Simulation summary

Crystal & Space group & Case & Method & Result & experiment \\
\hline
cubic KCoF3 & - & with the lattice vectors of KCrF3 & DFT (PBE) & average DOS within approximately ±0.2 eV of the Fermi level 0.998 states/eV per atom; degree of spin polarisation around E_F -100 %; maximum site-projected spin moment 2.818 μB & unstrained KCoF3 (Pm-3m): ordered moment = 3.33 μB (powder, for Co, neutron diffraction) \\
Ti5Nb & Pmmm & biaxial ε_∥ = +2.4%, (010) plane & LDA (VWN) & average DOS within approximately ±0.2 eV of the Fermi level 1.943 states/eV per atom & - \\
ZrTe2 & P-3m1 & - & optB88-vdW & average DOS within approximately ±0.2 eV of the Fermi level 0.329 states/eV per atom; average band velocity magnitude at E_F 5.236 10⁵ m/s & - \\
Ti2GaAl & Cmmm & - & DFT-LDA & average DOS within approximately ±0.2 eV of the Fermi level 0.870 states/eV per atom; average band velocity magnitude at E_F 3.150 10⁵ m/s & - \\
GaAl3P4 & Pmm2 & - & DFT (PBEsol) & average DOS within approximately ±0.2 eV of the Fermi level 0.214 states/eV per atom & - \\
TiCoCu2 & Pmmm & +1.5% strain along the [100] axis, no transverse cell relaxation & WC & average DOS within approximately ±0.2 eV of the Fermi level 0.658 states/eV per atom; average band velocity magnitude at E_F 3.023 10⁵ m/s; degree of spin polarisation around E_F -20.81 %; maximum site-projected spin moment 0.586 μB & - \\
C54 TiSi2 & - & -1.5% strain along the [001] axis, no transverse cell relaxation & DFT (PBE) & average DOS within approximately ±0.2 eV of the Fermi level 0.360 states/eV per atom; strain energy 4.347 meV per atom; uniaxial stress (+ tensile, − compressive) -6.553 GPa & - \\
Cd5STe4 & I4/mmm & at 1.5 GPa & DFT (PBE) & average DOS within approximately ±0.2 eV of the Fermi level 0.343 states/eV per atom & - \\